Calculated properties

r2SCAN+U run on Fe1 O5 Re1 [C2/c, No. 15] finished: theoretical density = 4.85 g/cm³
r2SCAN run on Mn1 N2 Ti1 [P4/mmm, No. 123] finished: magnetic moment per atom = 0.0 Bohr magnetons per atom
r2SCAN+rVV10 run on CoAlO4H2 [R-3m] finished: volume = 8 A^3/atom
PBE run on SrCO3 [Pnma] finished: volume = 15 A^3/atom [experiment: volume 12.84 Å³/atom (diffraction)]
the free ion's multiplets run on sodium europium molybdate (NaEuMo2O8) [C2/m, No. 12] finished: effective paramagnetic moment μ_eff of the isolated f-electron ion at 300 K = 3.1 μB
r2SCAN+rVV10 run on RbMn2AsS [I4mm] finished: theoretical density = 4.30 g/cm³, formation energy with respect to competing phases = -28 meV/atom, crystal binding energy relative to isolated atoms = 3.72 eV per atom
r2SCAN run on Li1 Mo1 O6 Ta1 [Cm, No. 8] finished: magnetic moment per atom = 0.0 Bohr magnetons per atom
r2SCAN run on Ir1 O4 Pt1 [P2/m, No. 10] finished: formation energy from the elements = -0.8 eV per atom
r2SCAN run on Ge1 La1 Rh4 [P-6m2, No. 187] finished: theoretical density = 9.87 g/cm³, formation energy with respect to competing phases = 86 meV/atom, crystal binding energy relative to isolated atoms = 5.48 eV per atom, D(E_F) = 0.73 per eV per atom
PBE run on Mg1 Na2 Sn1 [P63/mmc, No. 194] finished: magnetic moment per atom = 0.0 Bohr magnetons per atom
PBE run on C1 Hf2 N4 [P-3m1, No. 164] finished: magnetic moment per atom = 0.0 Bohr magnetons per atom
r2SCAN run on Hf2 Ir1 Mn1 [R-3m, No. 166] finished: volume = 18 A^3/atom
HSE06 run on Cr1 F6 K2 Mn1 [I4/mmm, No. 139] finished: theoretical VBM–CBM gap = 2.5 eV
r2SCAN run on Nb1 Sn12 [Cmmm, No. 65] finished: theoretical density = 7.03 g/cm³, formation energy with respect to competing phases = 122 meV/atom, crystal binding energy relative to isolated atoms = 3.41 eV per atom, D(E_F) = 0.50 per eV per atom
r2SCAN run on As2 Cu1 Yb1 [P4/nmm, No. 129] finished: theoretical density = 8.68 g/cm³, formation energy with respect to competing phases = -25 meV/atom, crystal binding energy relative to isolated atoms = 3.70 eV per atom, D(E_F) = 0.75 per eV per atom
G0W0@r2SCAN run on spinel magnesium orthogermanate finished: lowest direct E_g^QP (G0W0 from r2SCAN) = 6.53 eV, minimum direct gap minus fundamental gap from G0W0 on top of r2SCAN = 0.00 eV [experiment: Mg2GeO4 (spinel, Fd-3m): optical gap 5.1 eV (film, spectroscopic ellipsometry)]